In₂AlAsSe₃ (Cm, monoclinic); r²SCAN+rVV10; lattice thermal conductivity κ_a at room temperature from r2SCAN BTE calculations 3.61 W/mK; r2SCAN lattice thermal conductivity κ_L in the b direction at room temperature from the phonon Boltzmann equation 7.01 W/mK; κ_L along c at room temperature (r2SCAN-BTE) 3.71 W/mK; MFP below which phonons contribute 50% of κ_lat at room temperature (r²SCAN, BTE) 47.0 nm; direction-averaged phonon thermal conductivity of the isotopically pure crystal at room temperature from the Boltzmann transport equation with r2SCAN 4.83 W/mK; four-phonon scattering fraction for heat-carrying modes at room temperature from the Boltzmann transport equation with r2SCAN 18.3 %
EuGe2-type CaSi₂ (P-3m1, trigonal); r²SCAN, intrinsic part, bands filled at 300 K; collinear spin Hall conductivity from r2SCAN with spins parallel to the spin current 1 ħ/e S/cm; spin-Hall conductivity (SHC) at the r²SCAN level -1 ħ/e S/cm
La₂CoMnO₆ (C2/m, monoclinic); DFT-HSE06; calculated direct band gap 2.89 eV
TlLaI (R-3m, rhombohedral); HSE06+D3; net spin moment 0.0 μ_B/atom
Ta₄Fe₄Si₇ (I4/mmm, tetragonal); DFT-r2SCAN; ρ 9.70 g cm⁻³; signed distance to the hull of all other phases (positive above) -8 meV atom⁻¹; cohesion energy 6.00 eV atom⁻¹; total DOS at the Fermi energy 0.45 per eV per atom
BiInSe₃ (R3m, rhombohedral); r²SCAN+rVV10; calculated electronic band gap 1.0 eV [experimental value: BiInSe3 (alloy, R-3m): band gap = 0.85 eV (film, optical)]
CaAgZn (Pnma); DFT-r2SCAN; volume per atom 22 Å3/atom
Li2HgTl (P4/mmm); r²SCAN+rVV10; ρ 9.29 g cm⁻³; signed distance to the hull of all other phases (positive above) 1 meV atom⁻¹; cohesion energy 1.90 eV atom⁻¹; total DOS at the Fermi energy 0.31 per eV per atom
Ca7W4O19 (C2/m); r²SCANh (remark: without LO-TO splitting); ω_max(Γ) 948 cm⁻¹
Mg₂Ga₂Te₅ (P-3m1, trigonal); ensemble Monte Carlo (on r²SCAN's valleys corrected by HSE06); drop in electron drift velocity from its peak to its value at twice the peak field 15 %; electron v_d,max 1.07 10⁷ cm/s; applied field needed to bring electrons to 90% of their highest drift velocity 12 kV/cm; electron drift mobility in the field direction from Monte Carlo simulation 1000 cm2/V·s; average carrier energy for electrons under a 100 kV/cm applied field 0.439 eV; electron v_avg from x = 0 to 50 nm under an applied field of 100 kV/cm 2.21 10⁷ cm/s
Tl₂P₂S₆ (Immm, orthorhombic), element: S, site: S1; BSE on r²SCAN; E_CBM − E_peak for the first S K-edge XANES peak (BSE) 1.7 eV; X-ray linear dichroism (XLD) at the sulfur K edge 0.76 Mb
Rb₂Ti₆O₁₃ (C2/m, monoclinic); r²SCANh; calculated direct band gap 4.21 eV; bandgap calculated with spin–orbit coupling (SOC) 4.07 eV; ρ 4.08 g cm⁻³; signed distance to the hull of all other phases (positive above) -13 meV atom⁻¹
Ag₂InGaO₄ (R-3m, rhombohedral); DFT-r2SCAN; formation energy from the elements -1.3 eV atom⁻¹
SrAg₂MnV₂O₈ (C2/c, monoclinic); r²SCAN+U; formation energy from the elements -2.1 eV atom⁻¹
quadruple perovskite NdCu₃Fe₄O₁₂; r²SCAN+U; relative weight of four-phonon processes in the scattering of heat-conducting phonons at room temperature (r2SCAN+U Boltzmann transport) 3.6 %
Cu2MgSnS4 (I-4); r²SCAN+rVV10; modulus of elasticity in shear 26 GPa; modulus of elasticity 71 GPa
Dy₆Ni₂Ga (Immm, orthorhombic); DFT-r2SCAN; principal plasma energy ratio ħω_p,mid/ħω_p,max 0.89; flat-surface solar absorptance 42 %; visible light transmission (VLT) at 10 nm film thickness 26 %; localized surface plasmon resonance quality factor −ε_1/ε_2 at 250 nm 0.514; reflectance at 250 nm 47 %; reflectance difference between polarizations at 250 nm 2 points
orthorhombic TiNiSi (Pnma, orthorhombic), (201)-oriented surface, spin-paired calculation; DFT-r2SCAN; WF 4.2 eV
LiBeN (P2₁/c, monoclinic); DFT-r2SCAN; net spin moment 0.0 μ_B/atom
NdS₂ (P2₁/c, monoclinic), (100)-oriented surface; r²SCAN+rVV10; surface energy 0.8 J m⁻²
pyrite-type MgTe₂ (Pa-3, cubic); DFT-r2SCAN; ρ 5.22 g cm⁻³; signed distance to the hull of all other phases (positive above) -6 meV atom⁻¹; cohesion energy 2.80 eV atom⁻¹
CaGd₄ON₄ (I4/m, tetragonal), temperature: 300; DFT-HSE06; fraction of the scattering of heat-carrying phonons arising from four-phonon (4ph) processes in an HSE06 Boltzmann transport calculation at room temperature 10.6 %; cutoff MFP giving half of the total lattice thermal conductivity at room temperature by the BTE with the HSE06 hybrid functional 45.3 nm
Sr₃Ga₃NbSi₂O₁₄ (P321, trigonal); DFT-HSE06; calculated direct band gap 5.50 eV; ρ 4.61 g cm⁻³; signed distance to the hull of all other phases (positive above) -10 meV atom⁻¹ [experimental value: density = 4.65 g/cm³ (langasite type, single crystal, 298 K)]
SnAsN₃ (P2₁, monoclinic); DFT-HSE06; aa component of the lattice thermal conductivity tensor at room temperature (phonon Boltzmann equation, DFT-HSE06) 11.05 W/mK; b-axis lattice thermal conductivity at room temperature (HSE06, phonon BTE) 12.29 W/mK; phonon thermal conductivity along c at room temperature from Boltzmann transport calculations with the HSE06 hybrid functional 10.08 W/mK; cutoff MFP giving half of the total lattice thermal conductivity at room temperature by the BTE with the HSE06 hybrid functional 141.5 nm; average lattice thermal conductivity without isotope scattering at room temperature from the Boltzmann transport equation using HSE06 11.58 W/mK; fraction of the scattering of heat-carrying phonons arising from four-phonon (4ph) processes in an HSE06 Boltzmann transport calculation at room temperature 13.9 %